First-principles data

Task: estimate the PBEsol+D3 result for GeSiCSn (P3m1, trigonal).
Answer: D(E) averaged from about 0.2 eV below to about 0.2 eV above EF 0.070 states/eV per atom

Task: estimate the vdW-DF-cx result for the (0 1 0) surface plane of Ba3Al2Si2 (Immm, orthorhombic) (12.8 Å thick layer).
Answer: workfunction 1.9 eV

Task: estimate the GGA-PBEsol result for V_Nb (q = 0) in Nb (periodic cell with 32 atoms).
Answer: average outward breathing displacement of the defect's nearest neighbours -0.139 Å and largest displacement magnitude among host-lattice atoms 0.139 Å

Task: estimate the RPBE result for the (1 0 0) surface plane of ordered Hf0.25Ti0.75 (Imm2, orthorhombic) (9.0 Å thick layer).
Answer: workfunction 3.1 eV

Task: estimate the r2SCAN+D3(BJ) result for BiSbTe3 (R-3m, rhombohedral).
Answer: calculated E_gap 0.2 eV

Q: What does SCAN give for the (001) surface of Ta2Mo (Fmmm) (6.8 Å film) (remark: doubtful: it includes the strain energy of another functional's geometry)?
A: The surface energy γ is 2.7 J m-2.

Task: estimate the GGA-PBE result for MgCd2Zn3O6 (C2, monoclinic).
Answer: average electron effective mass 0.13 m_0

Q: What does PBE+rVV10L give for the (0 0 1) surface plane of MgTiN2 (Pnma, orthorhombic) (7.1 Å thick layer)?
A: The ionisation energy is 4.4 eV.

Task: estimate the HSE06@PBE result for the (11-20) surface plane of ordered Sn0.5Si0.5C (R3m, rhombohedral) (6.7 Å thick layer).
Answer: electron affinity χ 4.3 eV

Q: What does PBE+D3 give for the (1 0 0) surface plane of BaSi (Cmcm, orthorhombic) (7.6 Å thick layer) (remark: doubtful: it includes the strain energy of another functional's geometry)?
A: The surface energy γ is 0.9 J m-2.

Task: estimate the PET-OMat-S+D3(BJ) (machine-learned potential) result for the (11-20) surface plane of Al3As2Sb (P3m1, trigonal) (8.3 Å thick layer).
Answer: surface energy γ 0.8 J m-2

Task: estimate the SevenNet-l3i5 (machine-learned potential) result for ordered Ge0.5Si0.5O2 (P21, monoclinic).
Answer: V/N 16 Å³ per atom

Q: What does GGA-PBEsol give for the (0 1 0) surface plane of NbMnP (Pnma, orthorhombic) (5.4 Å thick layer)?
A: The surface energy γ is 2.9 J m-2.

Q: What does DFT-LDA give for chalcopyrite CdGeAs2?
A: The enthalpy of formation is 0.0 eV per atom.
As measured, it has a formation enthalpy of -64.8 kJ/mol.

Task: estimate the DFT-LDA result for the (1 1 1) surface plane of Cu (10.5 Å thick layer).
Answer: D(E) averaged from about 0.2 eV below to about 0.2 eV above EF 0.305 states/eV per atom

Q: What does vdW-DF-cx give for In_Pd in Pd (1 of 27 replaced)?
A: The D(E) averaged from about 0.4 eV below to about 0.4 eV above EF is 1.572 states/eV per atom.

Task: estimate the GGA-PBEsol result for the (1 1 0) surface plane of YAlSi (Cmcm, orthorhombic) (3.7 Å thick layer).
Answer: mean NN distance 2.655 Å, film thickness measured between the outermost atomic centers 2.541 Å and shortest interatomic distance 2.575 Å

Q: What does GGA-PBE give for a neutral H interstitial in TaCu (R-3m) (32-atom cell, Cu-rich)?
A: The defect formation energy is -0.2 eV.

Q: What does PBE+D3(BJ) give for CdHg3I3Br5 (Pmm2, orthorhombic)?
A: The mixing energy relative to CdHg3I8 and CdHg3Br8 in the Pmm2 structure is 5.265 meV atom⁻¹.

Q: What does GGA-PBEsol give for a sheet of GeBiSbSe4?
A: The a is 3.989 Å and the thickness t measured between outermost atomic centres is 10.35 Å.

Q: What does PBE+D3(BJ) give for P_Se (site 3 of 3) in NbWSe3Te (P3m1, trigonal) (1 of 12 replaced) (remark: doubtful: the average over energy may be far from the value at the Fermi level itself, and can even change the other way)?
A: The D(E) averaged from about 0.4 eV below to about 0.4 eV above EF is 0.551 states/eV per atom.

Q: What does GGA-PBEsol give for W_Ta in TaNb2C3 (P2/m, monoclinic) (1 of 4 replaced)?
A: The energy of substitution is 1.6 eV.

Q: What does GGA-PBEsol give for the (1 1 0) surface plane of Ti2RuCu (P4/mmm, tetragonal) (6.5 Å thick layer)?
A: The D(E) averaged from about 0.2 eV below to about 0.2 eV above EF is 0.982 states/eV per atom.

Task: estimate the PET-OMAD-S (machine-learned potential) result for TaNb2V3N6 (P-6m2, hexagonal).
Answer: Hill shear modulus 222.5 GPa, aggregate Young's modulus Y (VRH) 538.2 GPa, stiffness matrix element C11 581.3 GPa, stiffness matrix element C12 155.7 GPa, stiffness matrix element C13 140.0 GPa and stiffness matrix element C33 757.7 GPa

Task: estimate the MACE-MPA-0 (machine-learned potential) result for the (1 0 0) surface plane of ordered Si1.5Ge0.5C (I-4m2, tetragonal) (6.5 Å thick layer).
Answer: surface energy γ 1.5 J m-2

Task: estimate the PBE+D3(BJ) result for a sheet of WS2 (P63/mmc, hexagonal) (number of layers: 3).
Answer: electron affinity χ 4.0 eV
In experiments on WS2 (R3m), the electron affinity is 3.62 eV (film, 1 layer, inverse photoemission with UPS).

Q: What does PBE+D4 give for a sheet of BiSbS3 (Cm) (2 layers) (remark: doubtful)?
A: The harmonic mean of the directional hole effective masses is 3.244 m_0.

Q: What does GGA-PBEsol give for V_Al (q = 0) in MgInAlO4 (R3m, rhombohedral) (periodic cell with 28 atoms)?
A: The calculated largest gap near EF is 2.276 eV and the calculated gap between the highest occupied and lowest unoccupied levels is 0.000 eV.

Q: What does GGA-PBEsol give for the (11-20) surface plane of Ga2Al2As3Sb (R3m, rhombohedral) (6.1 Å thick layer)?
A: The ionisation energy is 5.1 eV.

Task: estimate the MACE-MPA-0+D3(BJ) (machine-learned potential) result for BiInSe3 (R3m, rhombohedral).
Answer: enthalpy of formation -0.5 eV per atom

Task: estimate the PBEsol+D3 result for a neutral Bi vacancy (site 1 of 3) in a sheet of Bi3SbTe6 (20-atom cell) (remark: doubtful).
Answer: cell spin magnetic moment 0.333 μB and highest spin magnetic moment among all atomic sites 0.057 μB

Q: What does DFT-LDA give for the (11-20) surface plane of Zn3S2Se (P3m1, trigonal) (3.9 Å thick layer) (remark: doubtful: it includes the strain energy of another functional's geometry)?
A: The surface energy γ is 0.5 J m-2.